chalcopyrite CuInSe2 [I-42d] by r²SCAN -> formation energy -0.56 eV per atom; vs experimental value: formation enthalpy -200 kJ/mol
BaLa5Te8 [I-4, No. 82] by r²SCAN+rVV10 -> elongation of the equilibrium shape 1.01, flatness of the equilibrium shape 1, share of the equilibrium shape on its main form of face 25 %, mean surface energy of the equilibrium shape 0.652 J/m², formation energy of a 5 nm particle -1.744 eV per atom, sphericity of the equilibrium shape 0.97
ScRhSi2 [Pnma] by r²SCAN+rVV10 -> density 5.64 g/cm³, energy above competing phases -40 meV/atom, cohesive energy 5.88 eV/atom, states at Fermi level 0.17 per eV per atom; vs experimental value: density 5.62 g/cm³ (ordered YZn3 type, from lattice constants, X-ray diffraction)
BaLa2CoO5 [P4/mbm] by r²SCAN -> density 6.63 g/cm³, cohesive energy 6.12 eV/atom
ZrCuSiAs-type LaMnAsO [P4/nmm] by r²SCAN -> largest atomic moment 3.91 μB, magnetisation 0.00 T, lead of parallel spins over the best other order -475 meV per magnetic atom; vs experimental value: ordered moment 3.34 μB (tetragonal, powder, for Mn, 2 K, neutron diffraction)
NbMnPd6 [P4/mmm] by r²SCAN -> formation energy -0.40 eV per atom
AsBaBiZn (114) surface [I4/mmm, No. 139] by r²SCAN+rVV10 -> surface energy 0.69 J/m²
rutile GeO2 by DD-r²SCANH with spin-orbit coupling -> calculated band gap 4.97 eV; vs experimental value: band gap 4.6 eV (rutile)
ScRhSi [Pnma], (001) surface by r²SCAN -> surface energy 2.00 J/m²
La3Rh2B2N3 [I4/mmm], (001) surface by r²SCAN -> surface energy 0.95 J/m²
CsZn4(BO3)3 [P2/c] by r²SCAN -> bulk modulus 72 GPa
Ca3Al2Ge3O12 [Ia-3d] by r²SCAN -> magnetic moment 0.00 μB per atom